{"compound": "ZnHgTe2", "space_group": "R3m", "system": "(11-20) surface, 9.0 Å film", "method": "PBE", "average nearest-neighbor distance ⟨dNN⟩ [Å]": 2.686, "geometric slab thickness excluding atomic radii [Å]": 7.614, "closest atom–atom distance [Å]": 2.628}
{"compound": "NaSnP (11-20) surface", "space_group": "P6₃mc", "system": "slab thickness = 5.8 Å", "expt.": "bulk NaSnP (P63mc): band gap = 0.95 eV (powder, diffuse reflectance)", "method": "HSE06@PBE", "computed band gap [eV]": 1.45}
{"compound": "nisbite (NiSb₂)", "system": "(0 1 0) face, slab thickness = 12.7 Å", "method": "PBE", "computed band gap [eV]": 0.00}
{"compound": "MnP-type CrAs (1 0 0) surface", "system": "slab thickness = 8.4 Å", "method": "LDA", "remark": "doubtful: it includes the strain energy of another functional's geometry", "γ_surf [J/m^2]": 2.09}
{"compound": "AlTaCSi (11-20) surface", "space_group": "R3m", "system": "slab thickness = 9.1 Å", "method": "PBEsol", "γ_surf [J/m^2]": 2.14}
{"compound": "TiIrSi₂ (0 1 0) surface", "space_group": "Pmc2₁", "system": "slab thickness = 9.3 Å", "method": "vdW-DF-cx", "work function Φ [eV]": 4.63}
{"compound": "FeCo₂Ni₄", "space_group": "R-3m", "method": "EAM (force field)", "wavenumber of the lowest-lying optical phonon at the Brillouin zone centre (negative if imaginary) [cm-1]": 57.16}
{"compound": "TiFeB2", "space_group": "Pmn21", "system": "neutral Fe-on-Ti antisite, 32-atom cell, from the pure elements", "method": "PBE", "remark": "not the ground state", "ΔEf [eV]": 1.41}
{"compound": "HfTa₄C₅", "space_group": "C2/m", "method": "AM05", "remark": "doubtful: it includes the strain energy of another functional's geometry", "formation enthalpy [eV atom⁻¹]": -0.79}
{"compound": "MgAgSb", "space_group": "I-4m2", "system": "neutral silver-on-magnesium antisite defect (AgMg), in-plane strain: +1.2% biaxial, plane: (001), cell size: 24 atoms, μi = μi(pure element)", "method": "PBEsol", "ΔEf [eV]": 0.99}
{"compound": "In₂GaNAs₂", "space_group": "I-4m2", "method": "PBE", "computed band gap [eV]": 0.00}
{"compound": "Ga2Al3", "space_group": "C2/m", "system": "Zn substituting for Ga, 1 in 16", "method": "r2SCAN", "remark": "doubtful", "D(E) averaged from about 0.4 eV below to about 0.4 eV above EF [states/eV per atom]": 0.344}
{"compound": "B₃Al₃P₅As", "space_group": "Pmm2", "system": "neutral arsenic self-interstitial (Asᵢ), periodic cell with 24 atoms", "method": "PBE", "greatest distance moved by any host atom [Å]": 1.557}
{"compound": "Bi₃SbSe₆", "system": "freestanding sheet", "method": "PBEsol", "average nearest-neighbor distance ⟨dNN⟩ [Å]": 2.845, "vertical height h between the lowest and highest atoms [Å]": 6.966, "a-axis lattice constant [Å]": 4.082, "cell parameter along the b axis [Å]": 7.080, "mean Se–neighbor distance (3 nearest neighbors) [Å]": 2.891}
{"compound": "zinc-blende CdTe", "space_group": "F-43m", "system": "(110) surface, 11.5 Å film", "method": "PBE", "remark": "doubtful: it includes the strain energy of another functional's geometry", "γ_surf [J/m^2]": 0.19}
{"compound": "tetragonal WSi₂", "system": "chromium atom occupying a tungsten lattice site (CrW), site fraction 1/9", "method": "PBE", "remark": "doubtful: it includes the strain energy of another functional's geometry", "substitution energy [eV]": 0.19}